Computed values

baddeleyite-type titanium(IV) oxide (P2$_1$/c)
functional: GGA-PBE
calculated density: 4.435 g cm⁻³
average distance from each atom to its closest neighbor: 1.907 angstrom
lattice parameter a: 4.855 angstrom
cell length b: 4.905 angstrom
cell length c: 5.105 angstrom
lattice angle β of the conventional cell: 100.3 deg
measured: density = 4.72 g/cm³ (akaogiite)

In$_2$BN$_3$ (P6$_3$mc)
functional: r²SCAN
calculated density: 6.289 g cm⁻³
average distance from each atom to its closest neighbor: 1.859 angstrom
lattice parameter a: 3.266 angstrom
cell length c: 16.15 angstrom
average In-site bond length (4 nearest neighbors): 2.105 angstrom

lithium indate (P4/mmm)
functional: GGA-PBE
calculated density: 6.009 g cm⁻³
average distance from each atom to its closest neighbor: 2.027 angstrom
lattice parameter a: 3.804 angstrom
cell length c: 2.937 angstrom
average Li-site bond length (4 nearest neighbors): 1.902 angstrom

HfSi$_4$C$_5$ (I$\bar{4}$)
functional: GGA-PBEsol
calculated density: 5.161 g cm⁻³
average distance from each atom to its closest neighbor: 1.915 angstrom
lattice parameter a: 7.067 angstrom
cell length c: 4.521 angstrom
average Hf-site bond length (4 nearest neighbors): 2.138 angstrom

HfZrCN (P1)
functional: GGA-PBE
calculated density: 9.899 g cm⁻³
average distance from each atom to its closest neighbor: 2.287 angstrom
lattice parameter a: 6.381 angstrom
cell length b: 6.391 angstrom
cell length c: 6.446 angstrom

Ga2Al2GeO8 (C2/m)
functional: r²SCAN
calculated density: 4.809 g cm⁻³
average distance from each atom to its closest neighbor: 1.803 angstrom
lattice parameter a: 12.06 angstrom
cell length b: 2.965 angstrom
cell length c: 9.265 angstrom
lattice angle β of the conventional cell: 124.8 deg

rutile VO2 (P42/mnm)
functional: r²SCAN
calculated density: 4.702 g cm⁻³
average distance from each atom to its closest neighbor: 1.913 angstrom
lattice parameter a: 4.545 angstrom
cell length c: 2.836 angstrom
average V-site bond length (6 nearest neighbors): 1.919 angstrom
measured: density = 4.65 g/cm³ (C4 (rutile type)), a = 4.54 Å (rutile, X-ray diffraction)

NbW3CN3 (P3m1)
functional: GGA-PBEsol
calculated density: 14.05 g cm⁻³
average distance from each atom to its closest neighbor: 2.177 angstrom
lattice parameter a: 2.891 angstrom
cell length c: 11.41 angstrom
average Nb-site bond length (6 nearest neighbors): 2.247 angstrom

VHfTa2C2 (Amm2), at 6 GPa
functional: r²SCAN
calculated density: 12.90 g cm⁻³
average distance from each atom to its closest neighbor: 2.114 angstrom
average C-site bond length (12 nearest neighbors): 2.639 angstrom

NaYZr2O6 (Amm2), started as Cm
functional: GGA-PBE
calculated density: 4.544 g cm⁻³
average distance from each atom to its closest neighbor: 2.091 angstrom
lattice parameter a: 8.283 angstrom
cell length b: 5.741 angstrom
cell length c: 5.999 angstrom
minimum distance from Zr to any other atom: 2.022 angstrom

Ga$_2$PSb (Pmm2)
functional: r²SCAN
calculated density: 4.995 g cm⁻³
average distance from each atom to its closest neighbor: 2.488 angstrom
lattice parameter a: 4.097 angstrom
cell length b: 4.097 angstrom
cell length c: 23.14 angstrom

TiNbSi$_4$ (Amm2)
functional: GGA-PBEsol
calculated density: 4.909 g cm⁻³
average distance from each atom to its closest neighbor: 2.502 angstrom
lattice parameter a: 3.578 angstrom
cell length b: 3.524 angstrom
cell length c: 13.58 angstrom
average Nb-site bond length (10 nearest neighbors): 2.697 angstrom

SrPbTi$_2$O$_6$ (I4mm)
functional: r²SCAN
calculated density: 6.579 g cm⁻³
average distance from each atom to its closest neighbor: 2.044 angstrom
lattice parameter a: 5.534 angstrom
cell length c: 8.020 angstrom
average Pb-site bond length (12 nearest neighbors): 2.800 angstrom

orthorhombic Li₄SnSiSb₄ (No. 38)
functional: GGA-PBEsol
calculated density: 4.685 g cm⁻³
average distance from each atom to its closest neighbor: 2.711 angstrom
lattice parameter a: 14.34 angstrom
cell length b: 3.134 angstrom
cell length c: 10.43 angstrom
Sb-site bond distance averaged over the first neighbor shell: 2.902 angstrom

HgGe$_2$SnTe$_5$ (P3m1)
functional: rev-vdW-DF2
calculated density: 7.092 g cm⁻³
average distance from each atom to its closest neighbor: 2.957 angstrom
lattice parameter a: 4.292 angstrom
cell length c: 16.18 angstrom
average Hg-site bond length (6 nearest neighbors): 3.026 angstrom

La2MnAlS6 (P4/mmm)
functional: GGA-PBEsol
calculated density: 4.723 g cm⁻³
average distance from each atom to its closest neighbor: 2.472 angstrom
lattice parameter a: 4.608 angstrom
cell length c: 9.141 angstrom
average S-site bond length (2 nearest neighbors): 2.298 angstrom

W4STe7 (P3m1)
functional: rev-vdW-DF2
calculated density: 9.420 g cm⁻³
average distance from each atom to its closest neighbor: 2.687 angstrom
lattice parameter a: 3.486 angstrom
average W-site bond length (6 nearest neighbors): 2.699 angstrom

ZnSc$_2$TiO$_6$ (R3)
functional: LDA
calculated density: 4.664 g cm⁻³
average distance from each atom to its closest neighbor: 1.946 angstrom
lattice parameter a: 5.165 angstrom
cell length c: 13.83 angstrom
average Zn-site bond length (6 nearest neighbors): 2.141 angstrom

PbSi$_2$C$_2$Sn (P3m1)
functional: GGA-PBEsol
calculated density: 6.505 g cm⁻³
average distance from each atom to its closest neighbor: 2.100 angstrom
lattice parameter a: 3.245 angstrom
cell length c: 11.37 angstrom
average Pb-site bond length (3 nearest neighbors): 3.174 angstrom

HfZrSe4 (C2/m)
functional: PBE+D3(BJ)
calculated density: 6.690 g cm⁻³
average distance from each atom to its closest neighbor: 2.671 angstrom
lattice parameter a: 13.71 angstrom
cell length b: 3.724 angstrom
cell length c: 6.449 angstrom
lattice angle β of the conventional cell: 118.0 deg

stannite Cu2ZnSiS4 (I-42m)
functional: LDA
calculated density: 4.239 g cm⁻³
average distance from each atom to its closest neighbor: 2.190 angstrom
lattice parameter a: 5.149 angstrom
cell length c: 10.31 angstrom
average S-site bond length (4 nearest neighbors): 2.232 angstrom
measured: Cu2ZnSiS4 (α, orthorhombic): density = 3.964 g/cm³ (X-ray density)

CdHg$_3$S$_4$ (P3m1)
functional: GGA-PBE
calculated density: 6.562 g cm⁻³
average distance from each atom to its closest neighbor: 2.584 angstrom
lattice parameter a: 4.226 angstrom
cell length c: 13.79 angstrom
average Hg-site bond length (4 nearest neighbors): 2.591 angstrom

Ba$_2$AgSb (Fm$\bar{3}$m), +1% biaxial strain in the (110) plane
functional: GGA-PBE
calculated density: 5.678 g cm⁻³
average distance from each atom to its closest neighbor: 3.610 angstrom
smallest first-neighbour distance of antimony: 3.615 angstrom
maximum first-shell bond length around antimony: 3.649 angstrom
(110) out-of-plane strain: -0.668 %

Ba$_2$ZnTeO$_6$ (Fm$\bar{3}$m)
functional: GGA-PBE
calculated density: 6.705 g cm⁻³
average distance from each atom to its closest neighbor: 2.169 angstrom
lattice parameter a: 8.234 angstrom
average Te-site bond length (6 nearest neighbors): 1.958 angstrom

YScAlN$_3$ (P3m1)
functional: GGA-PBE
calculated density: 4.858 g cm⁻³
average distance from each atom to its closest neighbor: 2.230 angstrom
lattice parameter a: 3.209 angstrom
cell length c: 7.774 angstrom
average Al-site bond length (6 nearest neighbors): 2.167 angstrom

MgIr$_4$O$_8$ (R3m)
functional: GGA-PBEsol
calculated density: 9.675 g cm⁻³
average distance from each atom to its closest neighbor: 2.009 angstrom
lattice parameter a: 6.205 angstrom
cell length c: 14.22 angstrom
Ir-site bond distance averaged over the first neighbor shell: 2.029 angstrom

elemental antimony (P6$_3$/mmc)
functional: GGA-PBE
calculated density: 7.356 g cm⁻³
average distance from each atom to its closest neighbor: 3.322 angstrom
lattice parameter a: 3.458 angstrom
cell length c: 5.310 angstrom
minimum distance from Sb to any other atom: 3.322 angstrom
measured: a = 3.33, c = 5.23 Å (diffraction); Sb (α, R-3m): density = 6.68 g/cm³

Sr$_2$NbPbO$_6$ (P4/mmm)
functional: LDA
calculated density: 6.745 g cm⁻³
average distance from each atom to its closest neighbor: 2.180 angstrom
lattice parameter a: 4.116 angstrom
cell length c: 8.303 angstrom
average Pb-site bond length (6 nearest neighbors): 2.125 angstrom

NbCo$_2$ (Fd$\bar{3}$m)
functional: GGA-PBEsol
calculated density: 9.541 g cm⁻³
average distance from each atom to its closest neighbor: 2.485 angstrom
lattice parameter a: 6.645 angstrom
average Nb-site bond length (16 nearest neighbors): 2.786 angstrom
measured: a = 6.755 Å (MgCu2 type)

ScBN$_2$ (P4/mmm)
functional: GGA-PBE
calculated density: 3.696 g cm⁻³
average distance from each atom to its closest neighbor: 2.109 angstrom
lattice parameter a: 2.983 angstrom
cell length c: 4.231 angstrom
average B-site bond length (6 nearest neighbors): 2.111 angstrom

Sc$_5$SbSe$_4$Te$_5$ (Cm)
functional: LDA
calculated density: 5.460 g cm⁻³
average distance from each atom to its closest neighbor: 2.702 angstrom
lattice parameter a: 20.59 angstrom
cell length b: 3.943 angstrom
cell length c: 10.62 angstrom
lattice angle β of the conventional cell: 113.4 deg

tungsten triselenide (P6/mmm)
functional: GGA-PBEsol
calculated density: 5.494 g cm⁻³
average distance from each atom to its closest neighbor: 2.451 angstrom
lattice parameter a: 9.498 angstrom
cell length c: 4.884 angstrom
average Se-site bond length (2 nearest neighbors): 2.454 angstrom